First-principles data

Calculations on V8C6Br (space group No. 71) (spin polarization neglected) with DFT-r2SCAN yield an atomic volume of 10.6 Å3/atom.
With DFT-r2SCAN, we obtain for ZrRhGe (space group Pnma) an atomic volume of 16.7 Å3/atom.
With r2SCAN+rVV10, we obtain for SrAl2Sb2O7 (space group No. 148) an atomic volume of 15.8 Å3/atom.
With r2SCAN+U, we obtain for MnV2O5 (space group No. 63) an atomic volume of 13.2 Å3/atom.
With DFT-r2SCAN, we obtain for Gd2ZrN3 (space group No. 164) an atomic volume of 14.0 Å3/atom.
Calculations on SrTi(PO4)2 (space group C2/c) with r2SCAN+rVV10 yield an atomic volume of 12.8 Å3/atom. In experiments on it, the volume is 12.90 Å³/atom (293 K, diffraction).
Calculations on TaZn2 (space group No. 194) with DFT-r2SCAN yield an atomic volume of 14.6 Å3/atom.
With DFT-PBEsol, we obtain for Nb6PtCu (space group No. 200) an atomic volume of 16.6 Å3/atom.
With DFT-r2SCAN, we obtain for GaAlO2 (space group No. 166) an atomic volume of 10.3 Å3/atom.
Calculations on PdTi15S32 (space group R3m) with DFT-r2SCAN yield an atomic volume of 19.7 Å3/atom.
With DFT-r2SCAN, we obtain for Ba24CoSn7O40 (space group No. 82) an atomic volume of 18.9 Å3/atom.
Calculations on CsGaO2 (space group No. 227) with DFT-r2SCAN yield an atomic volume of 18.6 Å3/atom.
Calculations on K2Ca2IrO6 (space group No. 12) with DFT-r2SCAN yield an atomic volume of 15.9 Å3/atom.
Calculations on Al4C2SeS (space group No. 82) with DFT-r2SCAN yield an atomic volume of 15.8 Å3/atom.
With DFT-r2SCAN, we obtain for antiperovskite Ti3TlN an atomic volume of 14.9 Å3/atom.
With DFT-r2SCAN, we obtain for Cu2CdSnTe4 (space group No. 82) an atomic volume of 30.2 Å3/atom.
Calculations on KHTeOF4 (space group No. 4) with r2SCAN+rVV10 yield an atomic volume of 14.8 Å3/atom.
With r2SCAN+rVV10, we obtain for ZnBeGe2N4 (space group Pc) an atomic volume of 10.2 Å3/atom.
With DFT-r2SCAN, we obtain for Pd4Zn3Al (space group No. 139) an atomic volume of 14.0 Å3/atom.
With r2SCAN+U, we obtain for CuAl2O4 (space group I41/amd) an atomic volume of 9.3 Å3/atom. As measured, CuAl2O4 (Fd-3m) has a volume of 9.40 Å³/atom (diffraction).
Calculations on Na2AlRhO4 (space group No. 12) with DFT-r2SCAN yield an atomic volume of 10.0 Å3/atom.
Calculations on HfZr2N4 (space group No. 62) with r2SCANh yield an atomic volume of 11.9 Å3/atom.
With DFT-r2SCAN, we obtain for Mg5NbRh6 (space group Cmmm) an atomic volume of 14.9 Å3/atom.
Calculations on chalcopyrite MgSnAs2 with DFT-r2SCAN yield an atomic volume of 27.6 Å3/atom.
Calculations on Cs3(O2)2 (space group No. 2) with r2SCAN+rVV10 yield an atomic volume of 23.9 Å3/atom.
Calculations on Ti4GaN2 (space group No. 194) with DFT-r2SCAN yield an atomic volume of 12.7 Å3/atom.
Calculations on BaSb2F12 (space group No. 2) with HSE06+D3 yield an atomic volume of 14.6 Å3/atom.
With DFT-r2SCAN, we obtain for Hf4Rh5Ir (space group No. 12) an atomic volume of 16.4 Å3/atom.
Calculations on CuV2Te4 (space group No. 12) with r2SCAN+rVV10 yield an atomic volume of 23.3 Å3/atom.
Calculations on GaZr3N2 (space group No. 194) with r2SCANh yield an atomic volume of 14.6 Å3/atom.
Calculations on Y2Co3Si (space group No. 166) with DFT-r2SCAN yield an atomic volume of 15.6 Å3/atom.
With DFT-r2SCAN, we obtain for Rh2SnAs (space group No. 14) an atomic volume of 16.9 Å3/atom.